trigonal MnSeF (P3m1, trigonal), +1.5% shear strain between [11-20] and [1-100] | HSEsol | net magnetic moment 1.33 μB per atom
rhombohedral CuGdO₂ (R3̄m, rhombohedral) | optB88-vdW+U | net magnetic moment 1.75 μB per atom
Mn3FeAl4 (P4/mmm), +1.5% biaxial strain in the (110) plane | HSE03 (remark: doubtful: it relaxed to a cell whose proportions differ from the given one's by over 8%) | net magnetic moment 1.67 μB per atom
tetragonal VGeO₄ (I4̄, tetragonal) | PBEsol+SOC | net magnetic moment 0.17 μB per atom
MnCoNiMg (F-43m) | MS-PBEl | net magnetic moment 1.15 μB per atom
tetragonal Al₃GaGd (I4mm, tetragonal) | PBEsol+SOC | net magnetic moment 1.37 μB per atom
tetragonal Ag₃AuTi₂ (P4mm, tetragonal) | r²SCAN+rVV10 | net magnetic moment 0.22 μB per atom
Fe2Al3 (P-3m1) | LDA (VWN) (remark: not the ground state) | net magnetic moment 0.65 μB per atom
hexagonal NiCN₂ (P6̄m2, hexagonal), at 4 GPa | PBEsol | net magnetic moment 0.00 μB per atom
tetragonal NiPt₂Sc (P4/mmm, tetragonal) | LDA | net magnetic moment 0.05 μB per atom
hexagonal CuCeGe (P6₃/mmc, hexagonal), +0.8% biaxial strain in the (0001) plane | AM05+SOC | net magnetic moment 0.27 μB per atom [measured: unstrained CuCeGe (P63/mmc): saturation moment per atom = 0.4 μB (powder, 4.2 K, magnetization to 35 T extrapolated to zero field)]
tetragonal NiCoIr₁₀ (I4/mmm, tetragonal) | vdW-DF2 | net magnetic moment 0.17 μB per atom
3R-FeCuO₂ | HISS | net magnetic moment 1.25 μB per atom [measured: saturation moment per atom = 1.25 μB (delafossite, rhombohedral, powder, in a saturating field, 8 K, pulsed-field magnetization)]
cubic Mn₄TiSc (F4̄3m, cubic) | MS1 (remark: doubtful) | net magnetic moment 0.57 μB per atom
rhombohedral Cr₂S₃ (R3̄c, rhombohedral) | AM05 | net magnetic moment 1.20 μB per atom
Ca2La4Mn2ON (I4/mmm) | LDA | net magnetic moment 0.70 μB per atom
Heusler SnCo₂Sc, at 10 GPa | PBEsol | net magnetic moment 0.25 μB per atom [measured: SnCo2Sc (Fm-3m) at ambient pressure: saturation moment per atom = 0.255 μB (at 4.2 or 5 K)]
1T-VSe₂ (P3̄m1, trigonal), +0.8% biaxial strain in the (0001) plane | PBEsol | net magnetic moment 0.24 μB per atom
tetragonal Ni₂PtCoFe₂ (P4mm, tetragonal), -0.8% biaxial strain in the (110) plane | r²SCAN+rVV10 | net magnetic moment 1.59 μB per atom
hexagonal SnRu₃CaGe (P6̄m2, hexagonal) | PBEsol | net magnetic moment 0.16 μB per atom
trigonal CuAcTeO₆ (P312, trigonal), +3.6% shear strain between [11-20] and [0001] | PBEsol+SOC | net magnetic moment 0.22 μB per atom
tetragonal SnMnSr₂O₆ (I4/m, tetragonal), -1.2% biaxial strain in the (001) plane | AK13 | net magnetic moment 0.30 μB per atom
monoclinic MnHg₂CdS₄ (Cm, monoclinic) | r2SCAN (remark: not the ground state) | net magnetic moment 0.62 μB per atom
CuMnAs (P4/nmm), -3% biaxial strain in the (001) plane, other dimensions held | PBEsol+SOC (remark: not the ground state) | net magnetic moment 0.75 μB per atom